First-principles data

With PBE+D3, we obtain for GaAlSb<sub>2</sub> (100) [P-4m2] (19.6 Å film) a conduction band minimum below the vacuum level of 4.03 eV.

Calculations on fergusonite yttrium niobate (110) [C2/c] (14.4 Å film) with GGA-PBE yield an ionization potential of 5.49 eV.

Calculations on Li<sub>3</sub>Al<sub>2</sub> [R-3m] with r2SCAN+D3(BJ) yield a calculated band gap E<sub>g</sub> of 0.00 eV.

Calculations on NbMo<sub>5</sub> (010) [Cmmm] (20.0 Å film) with GGA-PBEsol (remark: doubtful: it includes the strain energy of another functional's geometry) yield a specific surface energy of 3.12 J/m2.

With PET-OMAD-S (machine-learned potential), we obtain for AlGa<sub>3</sub>N<sub>2</sub>P<sub>2</sub> [P3m1] a ΔH<sub>f</sub> of -0.33 eV/atom.

Calculations on a neutral Cd vacancy in ScCdInO4 [Imma] (28-atom cell) with GGA-PBE yield an average outward relaxation of the first-neighbor shell around the defect of 0.133 Å and a largest displacement magnitude among host-lattice atoms of 0.161 Å.

With GGA-PBE, we obtain for the (001) face of ruthenium ditelluride (RuTe<sub>2</sub>) [Pa-3] (6.5 Å film) a specific surface energy of 0.77 J/m2.

With GGA-PBE, we obtain for SiGe3O8 [P3m1] (remark: doubtful: the cell and its end members may not have kept one structure) an E<sub>mix</sub> (ref. SiO<sub>2</sub> and GeO<sub>2</sub>, both P63/mmc) of 11.34 meV/atom.

Calculations on V<sub>Mg</sub>[0] (site 1 of 2) in Mg<sub>2</sub>SnSiN<sub>4</sub> [I-4] (32-atom cell, from the pure elements) with GGA-PBE yield a ΔE<sub>f</sub> of 5.30 eV.

With HSE, we obtain for pyrite platinum diphosphide a calculated band gap E<sub>g</sub> of 1.81 eV.

Calculations on a sheet of Fe<sub>2</sub>PCl [P4mm] (1 layer) with GGA-PBE (remark: doubtful) yield a work function Φ of 4.26 eV.

With PET-MAD-S 1.6 (machine-learned potential), we obtain for Si5C3Ge2 [C2] a lowest ω<sub>opt</sub>(Γ) (< 0 if imaginary) of 182.4 cm^-1.

Calculations on Nb<sub>Hf</sub> in HfMoCO [P3m1] (25% Nb) with DFT-LDA yield a unit-cell edge length a of 2.933 Å, a cell length c of 5.815 Å, a mean dopant–neighbour distance over the 6 closest atoms of 2.267 Å and a relative change in volume per atom of -1.017 %.

With GGA-PBE, we obtain for TlIn3N4 [P3m1] a calculated E<sub>LUMO</sub> − E<sub>HOMO</sub> of 0.000 eV.

Calculations on a sheet of GeSb2Te4 [R3m] (1 layer) with rev-vdW-DF2 (remark: doubtful) yield a conduction band minimum below the vacuum level of 4.38 eV.

With r²SCAN, we obtain for V<sub>Na</sub>[0] in calcite-type sodium nitrate (40-atom cell, from the pure elements) (remark: doubtful: it includes the strain energy of another functional's geometry) a ΔE<sub>f</sub> of 5.49 eV.

Calculations on V<sub>Ni</sub>[0] in RuPd<sub>2</sub>NiGe<sub>2</sub> [P-4m2] (24-atom cell) with DFT-LDA yield a density of electronic states g(E) within roughly 0.4 eV on either side of the Fermi level of 0.534 states/eV per atom.

With rev-vdW-DF2, we obtain for Al<sub>2</sub>CS (11-20) [R-3m] (6.4 Å film) a specific surface energy of 1.67 J/m2.

Calculations on MgZnO<sub>2</sub> [R-3m] with r²SCAN yield a calculated smallest direct gap of 3.701 eV. In the lab, MgZnO2 (alloy, P63mc) shows a band gap of 4.5 eV (film).

Calculations on V<sub>Zr</sub>[0] (14-fold site) in Zr<sub>2</sub>TiPtSi<sub>4</sub> [Pm] (32-atom cell, from the pure elements) with r²SCAN yield a ΔE<sub>f</sub> of 3.31 eV.

Calculations on CoNiSi<sub>4</sub> (100) [Pmmn] (7.5 Å film) with MACE-MPA-0 (machine-learned potential) yield a specific surface energy of 1.40 J/m2.

With PBE+D3(BJ), we obtain for a sheet of ZrPCl [P3m1] (2 layers) an average nearest-neighbour interatomic distance of 2.579 Å, a vertical distance between the top and bottom atoms of 9.040 Å and a mean interlayer spacing ⟨d⟩ of 5.971 Å.

With PBEsol+U, we obtain for BaSrTiNbO<sub>6</sub> [Pmmm] a density of electronic states g(E) within roughly 0.4 eV on either side of the Fermi level of 0.226 states/eV per atom.

Calculations on V<sub>Ag</sub>[0] in chalcopyrite silver gallium sulfide [I-42d] (32-atom cell, from the pure elements) with GGA-PBE (remark: doubtful: it includes the strain energy of another functional's geometry) yield a ΔE<sub>f</sub> of 0.73 eV.

With GGA-PBE, we obtain for CoCuGeSi (010) [Pmn2<sub>1</sub>] (16.9 Å film) a specific surface energy of 1.38 J/m2.

Calculations on MgZnTe<sub>2</sub> (11-20) [P3m1] (8.8 Å film) with GGA-PBEsol yield a calculated band gap E<sub>g</sub> of 2.24 eV.

Calculations on GaAl<sub>3</sub>As<sub>2</sub>P<sub>2</sub> [Pm] with GGA-PBEsol yield a G<sub>H</sub> of 43.75 GPa, an E<sub>Hill</sub> of 110.7 GPa, a Poisson's ratio ν<sub>H</sub> in the Hill approximation of 0.265, a Vickers hardness predicted by an empirical model of 6.606 GPa, a polycrystalline longitudinal elastic wave velocity v<sub>l</sub> of 6.263 km/s and a v<sub>t</sub> (polycrystal) of 3.543 km/s.

Calculations on V<sub>Sb</sub>[0] (site 3 of 3) in Al<sub>3</sub>AsSb<sub>2</sub> [P-4m2] (24-atom cell) with GGA-PBE (remark: doubtful) yield a total magnetization of the cell of 0.333 Bohr magnetons and a largest local magnetic moment (spin contribution) of 0.019 Bohr magnetons.

With GGA-PBE, we obtain for L1₀-ordered AuAg (110) (12.3 Å film) a density of electronic states g(E) within roughly 0.2 eV on either side of the Fermi level of 0.304 states/eV per atom.

With GGA-PBE, we obtain for InAl<sub>3</sub>O<sub>6</sub> [R3] a ΔH<sub>f</sub> of -2.55 eV/atom.

Calculations on the (010) surface of PdSeS [P21/c] (8.6 Å film) with GGA-PBEsol yield a specific surface energy of 0.62 J/m2.

Calculations on the (001) face of iron monoboride (FeB) [Cmcm] (4.4 Å film) with GGA-PBE yield a magnetization M of 0.77 μB/atom.